Calculated properties

Cd2CuLa6 (P-62m) | PBEsol | volume: 29 Å³/atom
Mg3Ti3O2N4 (P-3m1) | r2SCAN | volume: 10 Å³/atom
O4RuV (P2_1/c) | r2SCAN | volume: 10 Å³/atom
BaCuPt2 (R-3m) | r2SCAN | volume: 24 Å³/atom
PZT 75/25 (Pb4Zr3TiO12) (R3m) | HSE06 | volume: 14 Å³/atom
Ta4Ga2C (Fd-3m) | r2SCAN | volume: 15 Å³/atom
GeSi (P-3m1) | HSE06 | volume: 21 Å³/atom
gallium phosphide (GaP) | r2SCAN | volume: 20 Å³/atom [experiment: volume 20.24 Å³/atom (diffraction)]
Co2S4Zn (Fd-3m) | r2SCAN | volume: 16 Å³/atom
B6MgScTi (P6mm) | r2SCAN | volume: 9 Å³/atom
LiAlSi2P4 (I-4) | HSE06 | volume: 19 Å³/atom
NpO4Rb2 (I4/mmm) | r2SCAN+U | volume: 19 Å³/atom
CrMnSi4 (P6_222) | r2SCAN | volume: 12 Å³/atom
BePt4S5 (I-4m2) | r2SCAN | volume: 18 Å³/atom
S3SnTa (Pnma) | r2SCAN | volume: 23 Å³/atom
Be2InGa3Sn2As8 (P2) | r2SCAN | volume: 23 Å³/atom
AgCu3P8 (P2_1) | PBEsol | volume: 16 Å³/atom
BeCuSi3 (R3m) | r2SCAN | volume: 16 Å³/atom
magnesium telluride (MgTe) (P-6m2) | r2SCAN | volume: 28 Å³/atom [experiment: MgTe (P63mc): volume 32.42 Å³/atom (diffraction)]
rubidium disilicate (Rb2Si2O5) (R-3) | r2SCAN | volume: 18 Å³/atom
PbSe2Sr (I4_1/amd) | r2SCAN+rVV10 | volume: 30 Å³/atom
RbCuO2 (Cmcm) | r2SCAN+U | volume: 19 Å³/atom [experiment: volume 19.50 Å³/atom (diffraction)]
Hf2S (P63/mmc) | r2SCAN | volume: 19 Å³/atom
Ga2GeNi3 (P6/mmm) | r2SCAN | volume: 14 Å³/atom
trirutile magnesium tantalate | r2SCAN | volume: 11 Å³/atom [experiment: volume 11.38 Å³/atom (diffraction)]
Ca2InLaTe4 (Cmmm) | r2SCAN | volume: 35 Å³/atom
Ni2SnTi2 (P4/mbm) | r2SCAN | volume: 15 Å³/atom
O9Sc2Ti3 (Cmcm) | r2SCAN | volume: 12 Å³/atom
calcium orthogermanate (Ca2GeO4) (Pnma) | r2SCAN | volume: 14 Å³/atom [experiment: volume 14.46 Å³/atom (295 K, diffraction)]
AgGaSiTe4 (I-4) | r2SCAN+rVV10 | volume: 31 Å³/atom
Cs2Tl8LuAl9Ge10O40 (P-4) | HSE06 | volume: 19 Å³/atom
Cd4O5Zn (R3m) | HSE06 | volume: 15 Å³/atom